Computed values

[DFT (PBE)] GeSb (germanium antimonide) [Fm-3m, cubic], (001) face, 5.7 Å film: calculated band gap = 0.0 eV
[DFT (PBEsol)] wurtzite aluminum phosphide [P6_3mc, hexagonal], (10-10) face, 6.7 Å film: calculated band gap = 1.7 eV; vs experiment: bulk AlP (zincblende, F-43m): band gap = 2.41 eV (298 K, indirect)
[rev-vdW-DF2] WSSe [R3m, rhombohedral]: calculated band gap = 0.8 eV; vs experiment: WSSe (R3m): optical gap = 1.84 eV (film, 1 layer, photoluminescence band centre)
[r2SCAN+D4] CsCl-type cesium auride, (110) face, 15.5 Å film: calculated band gap = 1.6 eV; vs experiment: bulk CsAu (CsCl type, Pm-3m): optical gap = 2.6 eV (298 K)